DFT results

When Ga4AlP2As3 (Imm2) ((010) in-plane biaxial strain of +2.4%) is calculated with r2SCAN+rVV10, the orientationally averaged effective hole mass (harmonic average) is 0.188 m0, the median optical transition energy is 4.520 eV, the E_strained − E_unstrained is 13.16 meV per atom and the mean in-plane normal stress in the tension-positive convention is 3.984 GPa. We ran PBEsol+DMFT on Au5NiSb (P4/mmm) and found that its largest screened d-shell local moment in the paramagnetic phase is 0.521 μB, its instantaneous d-shell moment (maximum over sites) is 1.007 μB and its mass enhancement m*/m is 1.819. We ran r2SCAN+rVV10 on In2GeTe4 (I-4m2) and found that its density of electronic states g(E) within roughly 0.2 eV on either side of the Fermi level is 0.532 states/eV per atom. We ran LDA on Zn2SnHfO6 (R3) (remark: doubtful: it includes the strain energy of another functional's geometry) and found that its ΔHf is -2.39 eV atom⁻¹. In the lab, unstrained Fe0.25Pt0.75 (alloy, Fm-3m) shows a saturation moment per atom of 0.94 μB (4.2 K, magnetization). We ran mBEEF on L12 FePt3 (+0.8% strain applied along the [111] axis) (remark: not the ground state) and found that its magnetic moment is 1.11 μB per atom. We ran PET-OMat-S (machine-learned potential) on Cd2HgS2Te (I-4m2) and found that its cell volume per atom is 29.6 A^3/atom. We ran r2SCAN+D3(BJ) on alpha-Ti3AlC2 and found that its cell volume per atom is 12.5 A^3/atom. We ran AK13 on Fr2KInCl6 (Fm-3m) and found that its electron effective mass is 1.42 m0.